Calculated properties

We ran SOGGA on sederholmite (nickel monoselenide) and found that its K_0 is 145 GPa.
We ran GGA-PBEsol on Ru3AlCo3 in R3m (-1.2% axial strain in the [0001] direction) (remark: not the ground state) and found that its average volume per atom is 12.2 A^3/atom.
When NbMo2SiC4 in P3m1 (P3m1 order with 10% unlike pairs) is calculated with mBEEF (remark: doubtful: it includes the strain energy of another functional's geometry), the formation energy per atom is 0.30 eV atom⁻¹.
When HfWV2C4 in C2/m is calculated with r²SCAN, the formation energy per atom is -0.51 eV atom⁻¹.
We ran GGA-PBEsol on Ag9Au in Pmmm and found that its formation energy per atom is -0.01 eV atom⁻¹.
We ran DD-RSH-CAM on C4HN5 in P2_1/c (+0.5% axial strain in the [100] direction) and found that its computed E_g^dir is 7.053 eV.
We ran r²SCAN on Au5InF8 in R-3m and found that its D(E) averaged from about 0.4 eV below to about 0.4 eV above E_F is 0.671 states/eV per atom.
We ran r²SCAN on GaB2As2Sb in Imm2 (+1% equibiaxial strain in (100)) and found that its D(E) averaged from about 0.2 eV below to about 0.2 eV above E_F is 0.103 states/eV per atom, its strain energy is 2.461 meV/atom and its average in-plane stress (tensile positive) is 2.087 GPa.
We ran r2SCAN+D3(BJ) on TaS2 in Pa-3 and found that its average volume per atom is 18.3 A^3/atom. Measurements on TaS2 (Fmm2) find a volume of 35.06 Å³/atom (diffraction).
We ran evGW0@r2SCAN on Ge2SeTe in Pmn21 (+2.4% biaxial strain in the (010) plane) and found that its computed E_g^dir is 1.179 eV.
We ran LDA on FeCu2Ga in P4/mmm and found that its magnetic moment per atom is 0.34 μ_B/atom.
When 6H-Ba4Ta2O9 in P6_3/m (-2.4% axial strain in the [1-100] direction) is calculated with GGA-PBEsol, the ε(0) is 17.4.
We ran PBEsol+SOC on Fe3Pt2 in P6_3/mmc and found that its D(E) averaged from about 0.2 eV below to about 0.2 eV above E_F is 1.035 states/eV per atom, its maximum atom-resolved spin moment is 3.092 Bohr magnetons and its maximum magnitude of the site-projected orbital moment is 0.101 Bohr magnetons.
We ran r²SCAN on TaAg6Sb in P4/mmm and found that its lowest Γ-point phonon frequency excluding acoustic modes (imaginary reported as negative) is 53.54 cm-1.
When Nb8Sn3AuC4 in Imm2 (at 3 GPa) is calculated with LDA, the D(E) averaged from about 0.4 eV below to about 0.4 eV above E_F is 0.501 states/eV per atom.
When lanthanum hexaboride in P4/mmm (constrained to the PuB6 lattice) is calculated with SevenNet-l3i5 (machine-learned potential), the G_VRH is 90.22 GPa, the isotropic Young's modulus in the Voigt–Reuss–Hill (VRH) scheme is 235.2 GPa, the C11 is 401.6 GPa, the C12 is 97.99 GPa, the C44 is 62.82 GPa and the Poisson's ratio (Hill) is 0.303. Experiment gives unstrained LaB6 (Pm-3m) a Young's modulus of 400 GPa and a Poisson's ratio of 0.2.
When Mn2GeBr6 in P-31m (P-31m-ordered, unlike-pair fraction 67%) is calculated with r2SCAN+rVV10, the average volume per atom is 27.5 A^3/atom.
When ZrV2C in Cmcm is calculated with GGA-PBEsol, the average volume per atom is 12.5 A^3/atom.
When Hf3Co2Ag3 in P-62m is calculated with HSE, the computed energy gap is 0.00 eV.
We ran SevenNet-l3i5 (machine-learned potential) on Mg3Zn4Te7 in Cm and found that its K_0 is 40 GPa.
We ran GGA-PBEsol on MnTiVSe4 in Cm (spins up-up-down-down) and found that its D(E) averaged from about 0.4 eV below to about 0.4 eV above E_F is 0.707 states/eV per atom, its maximum atom-resolved spin moment is 3.471 Bohr magnetons and its energy relative to the solution from a ferromagnetic initial guess is -10.41 meV per Mn atom.
When Si2CN4 in Aea2 (-4.5% (010) biaxial strain, out-of-plane dimension fixed) is calculated with GLLB-SC, the computed E_g^dir is 7.200 eV.
We ran r2SCAN+SOC on In3P2Sb in I4/mmm (under 1 GPa) and found that its average volume per atom is 23.1 A^3/atom.
We ran r²SCAN on V2IrRh in Cmmm and found that its D(E) averaged from about 0.2 eV below to about 0.2 eV above E_F is 0.529 states/eV per atom.
We ran EAM (force field) on Ni2AgCu2Al5 in C2/m (remark: doubtful: it relaxed to a cell whose proportions differ from the given one's by over 8%) and found that its lowest Γ-point phonon frequency excluding acoustic modes (imaginary reported as negative) is 35.62 cm-1.
We ran GGA-PBEsol on lanthanum yttriate in Imma and found that its orientationally averaged effective hole mass (harmonic average) is 1.031 mₑ.
We ran PET-OMat-S (machine-learned potential) on BaNi2Ga in P63/mmc and found that its lowest Γ-point phonon frequency excluding acoustic modes (imaginary reported as negative) is 30.58 cm-1.
We ran TM on MgIrF6 in R-3 and found that its maximum atom-resolved spin moment is 0.720 Bohr magnetons.
We ran PBEsol+D3(BJ) on PbHg3SeTe3 in Pmm2 and found that its conduction-band effective mass is 0.19 mₑ.
When C20H20AsF6O4S12 in P-1 (under 4 GPa) is calculated with rVV10 (remark: without LO-TO splitting), the ω_max(Γ) is 3127 cm-1.
We ran r²SCAN on Zn3Se2Te in P31m and found that its theoretical density is 5.413 g/cc, its nearest-neighbor distance averaged over all atoms is 2.483 Å, its a-axis lattice constant is 7.110 Å, its c is 6.750 Å and its average distance from the Zn site to its 4 nearest neighbors is 2.522 Å.
When 4H-carborundum is calculated with mTASK, the computed E_g^dir is 4.271 eV. Experiment gives SiC (3C, F-43m) a smallest direct gap of 6.0 eV (298 K).